First-principles data

1. ZrSSe, atomically thin sheet: DFT (PBEsol) a-axis lattice constant 3.687 Å, b lattice parameter 6.378 Å, mean NN distance 2.578 Å, thickness t measured between outermost atomic centres 3.215 Å, average distance from Se to its 3 nearest neighbors 2.684 Å
2. ZrWS2 (Pmm2): DFT (PBE) a-axis lattice constant 3.299 Å, b lattice parameter 3.387 Å, c-axis lattice parameter 5.747 Å
3. InAl$_3$P$_4$ (I$\bar{4}$2m), neutral In antisite on the Al site (site 2 of 2), 32-atom supercell, referenced to the pure elements: DFT (PBEsol) formation enthalpy 0.90 eV
4. InGa$_2$P$_2$As (Imm2), (100)-oriented surface, thickness t = 4.0 Å: DFT (PBE) electron affinity χ 3.60 eV
5. TiS$_2$ (P$\bar{3}$m1), atomically thin sheet, 3 monolayers: WC (remark: doubtful) DOS near E$_F$ (about ±0.2 eV) 0.160 states/eV per atom
6. WMoS4 (P-6m2), neutral S interstitial, under -3% of biaxial strain in the (0001) plane, 24-atom cell: PBE+D3(BJ) greatest distance moved by any host atom 0.940 Å
7. K$_2$TaNbO$_6$ (Fm$\bar{3}$m), neutral missing Nb atom, supercell size: 40 atoms: r2SCAN meta-GGA net magnetic moment of the simulation cell (spin only) 5 μ_B, maximum local spin moment 0.529 μ_B
8. Rh2Al9 (P21/c), (001) surface, 8.6 Å film: DFT-LDA DOS near E$_F$ (about ±0.2 eV) 0.393 states/eV per atom
9. PAsO4 (Pnma): r²SCAN+D3(BJ) atomic volume 12.4 A^3/atom [experimental value: volume = 12.71 Å³/atom (diffraction)]
10. chalcopyrite CuGaS$_2$: DFT (PBEsol) density 4.481 g/cm^3, mean NN distance 2.276 Å, a-axis lattice constant 5.283 Å, c-axis lattice parameter 10.48 Å, average distance from Ga to its 4 nearest neighbors 2.293 Å [experimental value: density = 4.35 g/cm³ (chalcopyrite), a = 5.35, c = 10.46 Å (chalcopyrite, 298 K)]
11. Cs4SnPb3Br12 (Im-3m): r2SCAN meta-GGA harmonic mean of the directional hole effective masses 0.147 m_0
12. ThRhGa (P$\bar{6}$2m), (10$\bar{1}$0)-oriented surface, thickness t = 6.1 Å: PET-OMat-S (machine-learned potential) specific surface energy 1.27 J/m²
13. SnSiO$_4$ (Cmmm), N incorporated on the O sublattice (4-fold site), biaxial ε$_∥$ = +3% on (010) ≡ {110}_tet, 3.12% N: DFT-LDA net magnetic moment of the simulation cell (spin only) 1 μ_B, maximum local spin moment 0.720 μ_B
14. TiSnSe$_4$ (P3m1), Sb incorporated on the Se sublattice (site 3 of 4), 1 out of 16: r2SCAN meta-GGA (remark: doubtful: it includes the strain energy of another functional's geometry) ΔE$_{sub}$ 2.03 eV
15. PtNiSi$_2$ (Pmn2$_1$): DFT (PBEsol) DOS near E$_F$ (about ±0.2 eV) 0.273 states/eV per atom
16. chalcopyrite CuInSe2 (I-42d), (110) surface, 6.1 Å film: PET-MAD-S 1.6 (machine-learned potential) specific surface energy 0.41 J/m²